Calculated properties

| Compound | Space group | Method | Cell volume per atom [Å³ per atom] | experimental value |
|---|---|---|---|---|
| RbPt$_{2}$O$_{3}$ | #166 | r²SCAN | 17.4 | - |
| Mg2Ni12Si7 | P-6 | r²SCAN | 12.1 | - |
| Sc$_{2}$Fe | #2 | r²SCAN | 19.8 | - |
| AcNp$_{2}$O$_{8}$ | #12 | r²SCAN | 16.1 | - |
| YCoAsH | #129 | r²SCAN | 13.9 | - |
| C$_{10}$H$_{8}$ClNO | #2 | r²SCAN+rVV10 | 9.5 | volume 9.86 Å³/atom (100 K, diffraction) |
| Hf3PdAu2Al3 | P-62m | r²SCAN | 17.8 | - |
| BaAg$_{4}$Au$_{8}$ | #139 | r²SCAN | 19.7 | - |
| Ag$_{4}$Zn$_{2}$In | #1 | r²SCAN | 17.1 | - |
| BeV$_{2}$O$_{6}$ | #15 | r²SCAN | 15.0 | - |
| clinocervantite (diantimony tetroxide) | - | r²SCAN | 12.9 | volume 12.66 Å³/atom (diffraction) |
| Mg$_{5}$Pd$_{2}$In$_{5}$ | #12 | r²SCAN | 21.7 | - |